Computed values

HfTa2C3 (I4/mmm) by PBEsol → atomic volume 11.3 A^3/atom
anatase hafnium oxide (I41/amd, #141) by PBE → atomic volume 14.1 A^3/atom; vs experiment: HfO2 (P21/c): volume = 11.53 Å³/atom (diffraction)
Sc3InN4 (C2/m) by PBE → atomic volume 11.9 A^3/atom
orthorhombic AlBN2 (Pmc21, #26) by PBEsol → atomic volume 8.1 A^3/atom
AlGa3N4 (P-43m) by r²SCAN → atomic volume 11.2 A^3/atom
orthorhombic Ni3Sb by MACE-MPA-0 (machine-learned potential) → atomic volume 12.9 A^3/atom; vs experiment: volume = 13.02 Å³/atom (diffraction)
tetragonal MgZnO2 (P4/mmm, #123) by MACE-MPA-0+D3(BJ) (machine-learned potential) → atomic volume 9.7 A^3/atom
orthorhombic RuGeS (Pmn21, #31) by PET-OMat-S (machine-learned potential) → atomic volume 16.2 A^3/atom
tetragonal HfZrGe2O8 (I-4, #82) by PBE → atomic volume 10.7 A^3/atom
triclinic Si3GeN4O2 (P1, #1) by PBE → atomic volume 12.6 A^3/atom
triclinic Mg4Sn2SiGeN8 (P1, #1) by PBEsol → atomic volume 12.5 A^3/atom
WNbVMoO10 (Pmm2) by LAK → atomic volume 14.1 A^3/atom
monoclinic SnBiSbTe4 (P21/m, #11) by LDA → atomic volume 31.8 A^3/atom
YSc4N5 (C2/m) by PBE → atomic volume 12.2 A^3/atom
orthorhombic CdMgSSe (Pmm2, #25) by PBEsol → atomic volume 26.0 A^3/atom
Li2Mg (Cmcm) by MEAM (force field) → atomic volume 20.7 A^3/atom
orthorhombic Lu2Fe3NiB4C2 (C222, #21) by LDA → atomic volume 10.1 A^3/atom
monoclinic TaVP2O10 (Cm, #8) by PBE+U → atomic volume 12.6 A^3/atom
hexagonal Hg3AsSe3SI (P63mc, #186) by PET-OMat-S+D3(BJ) (machine-learned potential) → atomic volume 27.7 A^3/atom
hexagonal CaZn3Cu2 (P6/mmm, #191) by r²SCAN → atomic volume 16.2 A^3/atom
Ge2InSbTe5 (Cm) by PBE → atomic volume 32.8 A^3/atom
tetragonal thallium tetrafluoroaluminate (P4/mmm, #123) by SevenNet-0 (machine-learned potential) → atomic volume 14.8 A^3/atom; vs experiment: volume = 14.23 Å³/atom (diffraction)
cubic ScIn3N4 (Pm-3m, #221) by PET-OMAD-S (machine-learned potential) → atomic volume 12.3 A^3/atom
orthorhombic titanium orthosilicate (Cmmm, #65) by LDA → atomic volume 8.9 A^3/atom